{"formula": "β-SnSe", "sg": "Cmcm", "case": "+1.5% biaxial strain in the (010) plane, other dimensions held", "xc": "rev-vdW-DF2", "orientationally averaged effective hole mass (harmonic average) [mₑ]": 0.092, "energy relative to the unstrained structure [meV per atom]": 4.438, "⟨σ∥⟩ (tension positive) [GPa]": 1.731, "experiment": "unstrained SnSe (orthorhombic Pnma (layered, black-phosphorus-like)): hole mass = 0.2 m_e (Shubnikov-de Haas oscillations)"}
{"formula": "Ge3TiO8", "sg": "Immm", "xc": "GGA-PBE", "remark": "doubtful", "effective mass of electrons [mₑ]": 1.19}
{"formula": "TiTa2NbO8", "sg": "Cmm2, #35", "xc": "PET-OMat-S (machine-learned potential)", "isotropic shear modulus μ (Hill approximation) [GPa]": 87.77, "Hill-averaged Young's modulus [GPa]": 233.6, "Poisson's ratio (Voigt–Reuss–Hill average)": 0.331, "aggregate compressional wave velocity VP [km s⁻¹]": 6.853, "transverse elastic wave velocity in the polycrystal [km s⁻¹]": 3.446, "θD from the mean sound velocity [K]": 505.3}
{"formula": "PdPtGaAl", "sg": "P4mm, #99", "case": "on the lattice of PdNiGaAl", "xc": "GGA-PBEsol", "mean NN distance [Å]": 2.550, "average of the 8 shortest interatomic distances from the Pt site [Å]": 2.577}
{"formula": "Cs2CdPbBr6", "sg": "Fm-3m, #225", "case": "+2% biaxial strain in the (001) plane", "xc": "GGA-PBE", "orientationally averaged effective hole mass (harmonic average) [mₑ]": 0.500}
{"formula": "MnIr3", "sg": "Cmcm, #63", "case": "+1% biaxial strain in the (001) plane", "xc": "PET-OMat-S (machine-learned potential)", "V/N [Å3/atom]": 14}
{"formula": "Mo4S7Se", "sg": "P3m1, #156", "case": "-1.5% biaxial strain in the (0001) plane", "xc": "DFT-LDA", "orientationally averaged effective hole mass (harmonic average) [mₑ]": 1.042}
{"formula": "Sr2NbSnO6", "sg": "C2/m", "xc": "SevenNet-l3i5 (machine-learned potential)", "compression modulus [GPa]": 121}
{"formula": "Cd3SSeTe", "sg": "Imm2, #44", "xc": "GGA-PBEsol", "theoretical lowest direct band-gap energy E_dir [eV]": 0.439}
{"formula": "MoReSe4", "sg": "P-6m2, #187", "case": "at 2 GPa", "xc": "optB88-vdW", "V/N [Å3/atom]": 21}
{"formula": "AgGaSn", "sg": "I4mm, #107", "xc": "MACE-MPA-0 (machine-learned potential)", "elastic stiffness coefficient c11 [GPa]": 66.38, "elastic stiffness coefficient c12 [GPa]": 45.62, "elastic stiffness coefficient c13 [GPa]": 44.48, "elastic stiffness coefficient c33 [GPa]": 56.88, "elastic stiffness coefficient c44 [GPa]": -8.05}
{"formula": "BiSbI6", "case": "two-dimensional structure, +1.6% biaxial strain in its plane", "xc": "SevenNet-l3i5+D3(BJ) (machine-learned potential)", "remark": "without LO-TO splitting", "highest-frequency Γ mode without LO–TO splitting [cm^-1]": 139}
{"formula": "SnGeO4", "sg": "Cmmm, #65", "case": "-1.2% uniaxial strain along [010]", "xc": "GGA-PBEsol", "V/N [Å3/atom]": 11}
{"formula": "Bi2InSbTe6", "case": "two-dimensional structure, +1% biaxial strain in its plane", "xc": "optB88-vdW", "theoretical band gap [eV]": 0.6}
{"formula": "TaMnH", "sg": "Amm2", "xc": "PW91", "theoretical band gap [eV]": 0.0}
{"formula": "rhombohedral Sb", "sg": "R-3m, #166", "case": "+2% biaxial strain in the (0001) plane, other dimensions held", "xc": "r²SCAN", "energy relative to the unstrained structure [meV per atom]": 9.033, "⟨σ∥⟩ (tension positive) [GPa]": 2.249}
{"formula": "Zr8CN7", "sg": "C2/m, #12", "xc": "r²SCAN", "theoretical band gap [eV]": 0.0}
{"formula": "FeNbAs2Cl2", "sg": "P-6m2, #187", "xc": "GGA-PBE", "net magnetic moment μ [μB per atom]": 0.0}
{"formula": "Al3N2P", "sg": "Imm2, #44", "xc": "SevenNet-0 (machine-learned potential)", "V/N [Å3/atom]": 13}
{"formula": "InAlO3", "sg": "P6_3/mmc, #194", "xc": "GGA-PBEsol", "minimum optical phonon frequency ω_min at the Γ point (imaginary modes negative) [cm^-1]": 91.03, "ε∞ (isotropic average)": 3.954, "direction-averaged n(0)": 1.988, "birefringence n∥ − n⊥ relative to the optic axis": -0.052}
{"formula": "Zr2CN", "sg": "Fd-3m, #227", "xc": "GGA-PBE", "density of states N(E) averaged over approximately EF ± 0.4 eV [states/eV per atom]": 0.250}
{"formula": "YAgTe2", "sg": "P-42_1m, #113", "xc": "GGA-PBEsol", "minimum optical phonon frequency ω_min at the Γ point (imaginary modes negative) [cm^-1]": 45.62}
{"formula": "ScMn6Sn6", "sg": "P6/mmm, #191", "case": "spins ferromagnetic", "xc": "optB86b-vdW", "remark": "doubtful: it includes the strain energy of another functional's geometry", "E_form [eV atom⁻¹]": -0.2}
{"formula": "NbSn3S2Se6", "sg": "P3m1, #156", "xc": "r²SCAN", "density of states N(E) averaged over approximately EF ± 0.4 eV [states/eV per atom]": 0.212}
{"formula": "CdGa2O4", "sg": "Cc, #9", "xc": "SevenNet-l3i5 (machine-learned potential)", "minimum optical phonon frequency ω_min at the Γ point (imaginary modes negative) [cm^-1]": 48.57}
{"formula": "LuCr4Si2", "sg": "Pnnm", "xc": "GGA-PBE", "a [Å]": 6.530, "length of lattice vector b [Å]": 7.548, "c-axis length [Å]": 4.011}
{"formula": "stannite Cu2CdSnS4", "sg": "I-42m", "xc": "GGA-PBEsol", "V/N [Å3/atom]": 21}
{"formula": "WMoO6", "sg": "P42_12, #90", "xc": "GGA-PBEsol", "E_form [eV atom⁻¹]": -2.1}
{"formula": "Nb4VS8", "sg": "P6_3/mmc, #194", "xc": "GGA-PBEsol", "net magnetic moment μ [μB per atom]": 0.1}
{"formula": "LaBiFe2O6", "sg": "R3, #146", "case": "no spin", "xc": "r²SCAN", "V/N [Å3/atom]": 11}
{"formula": "Hf2Nb3N5", "sg": "I4/mmm", "xc": "GGA-PBEsol", "crystal density [g cm⁻³]": 10.79, "mean NN distance [Å]": 2.190, "a [Å]": 3.117, "c-axis length [Å]": 22.35, "average of the 6 shortest interatomic distances from the Nb site [Å]": 2.229}
{"formula": "raspite (PbWO4)", "sg": "P21/c", "case": "+1% uniaxial strain along [100], other dimensions held", "xc": "GGA-PBE", "orientationally averaged effective hole mass (harmonic average) [mₑ]": 0.769, "energy relative to the unstrained structure [meV per atom]": 0.153, "uniaxial stress (tension positive) [GPa]": 0.677}